DFT results

ordered Mg₀.₇₅Zn₀.₂₅O (space group No. 44), at a pressure of 8 GPa | PET-OMat-S (machine-learned potential) | volume: 11 Å³ per atom
CaSnO₃ (space group No. 74) | evGW0@r2SCAN | calculated smallest direct gap: 4.755 eV
delafossite CuGaO2 (space group R-3m), +1% biaxial strain in the (10-10) plane | LDA | volume: 11 Å³ per atom; vs experiment: unstrained CuGaO2 (R-3m): volume 11.32 Å³/atom (diffraction)
ZnPb₂SnTe₄ (space group No. 10) | PBEsol (remark: without LO-TO splitting) | highest zone-center phonon: 120 cm⁻¹
AgPdO₂ (space group No. 47) | PBEsol | volume: 13 Å³ per atom
half-Heusler NbIrGe, [111] axis strained uniaxially by +3% | PBEsol | energy relative to the unstrained cell: 11.60 meV/atom | uniaxial stress, positive in tension: 7.138 GPa
VRu2Zn (space group P4/mmm), -1.5% uniaxial strain along [110] | PET-MAD-S 1.6 (machine-learned potential) | lowest optical phonon at the zone centre (negative if imaginary): 119.9 cm⁻¹
CaBiS₂Br (space group No. 12), (010) in-plane biaxial strain of +1% | PBEsol | lowest optical phonon at the zone centre (negative if imaginary): 32.18 cm⁻¹ | mean electronic relative permittivity: 6.391 | long-wavelength refractive index (mean over directions): 2.528
3R-NbSe₂, (0001) in-plane biaxial strain of +1% | rVV10 | volume: 23 Å³ per atom; vs experiment: unstrained NbSe2 (R3m): volume 21.62 Å³/atom (diffraction)
SrMgSSe (space group No. 160) | PET-OMat-S+D3(BJ) (machine-learned potential) | formation energy: -1.8 eV per atom
Hg₂GeSnBi₄ (space group No. 82) | PET-OMAD-S (machine-learned potential) | formation energy: 0.2 eV per atom
Pt₇Sb (space group No. 225) | HSE06 | volume: 16 Å³ per atom
Ni₂CuAl₃ (space group No. 65) | GAM (remark: without LO-TO splitting) | highest zone-center phonon: 348 cm⁻¹
Li₂MgCdSb₂ (space group No. 115) | PET-MAD-S 1.6+D3(BJ) (machine-learned potential) | lowest optical phonon at the zone centre (negative if imaginary): 66.24 cm⁻¹ | mean lattice thermal conductivity at 300 K: 4.366 W/(m K) | lattice thermal conductivity across the c axis at 300 K: 4.777 W/(m K) | lattice thermal conductivity along the c axis at 300 K: 3.544 W/(m K) | mean lattice thermal conductivity at 300 K with a single isotope of each element: 4.454 W/(m K)
NaSnCl₃ (space group No. 161) | HSE06 | calculated band gap: 4.4 eV
Al2SeS (space group P2/m) | WC (remark: doubtful: it includes the strain energy of another functional's geometry) | formation energy: -0.7 eV per atom
Cu3PS4 (space group I-42m) | r2SCAN+D4 (remark: doubtful: it includes the strain energy of another functional's geometry) | formation energy: -0.4 eV per atom
Ca2Pd3Zn (space group R-3m) | LDA | volume: 18 Å³ per atom
KSrP (space group No. 166) | HSE06 | calculated smallest direct gap: 1.425 eV
WZrGe₂ (space group No. 187), fixed WTiGe₂ cell | r2SCAN | resistivity times mean free path, ρλ (along c): 24.79 10⁻¹⁶ Ω m²
Cs₂SnH₆ (space group No. 164) | PBEsol | volume: 17 Å³ per atom
Sb₂S₂Se (space group No. 166), (0001) in-plane biaxial strain of -1.5% | HSE06+D3 (remark: doubtful) | energy relative to the unstrained cell: 4.151 meV/atom
ScPdAs (space group Pnma) | PET-OMat-S (machine-learned potential) | elastic Debye temperature: 352.8 K
ScIn₅N₆ (space group No. 156) | TM (remark: doubtful: the gap is so narrow that the bands may be inverted) | electron effective mass: 0.06 electron masses
ordered Ta₀.₅Nb₂.₅N₅ (space group No. 8) | PBEsol (remark: doubtful) | mean electronic relative permittivity: 13.07 | long-wavelength refractive index (mean over directions): 3.615
CsMgRhCl₆ (space group No. 149) | PET-OMAD-S (machine-learned potential) | volume: 29 Å³ per atom
Rb₂PdBr₄ (space group No. 139) | SCAN | volume: 37 Å³ per atom
CoCu₅ (space group No. 123) | PBEsol | lowest optical phonon at the zone centre (negative if imaginary): 92.21 cm⁻¹
ordered NbS₁.₇₅Se₀.₂₅ (space group No. 8) | r2SCAN (remark: doubtful: it includes the strain energy of another functional's geometry) | formation energy: -1.2 eV per atom
Ni₅Al (space group No. 65) | HSE06 (remark: doubtful) | volume: 11 Å³ per atom
Cu₇Si (space group No. 225), [110] axis strained uniaxially by +0.5% | GFN1-xTB (tight binding) | volume: 14 Å³ per atom
In₂Al₂NAs₃ (space group No. 156), fixed In₂Al₂NP₃ cell | PBEsol (remark: without LO-TO splitting) | highest zone-center phonon: 544 cm⁻¹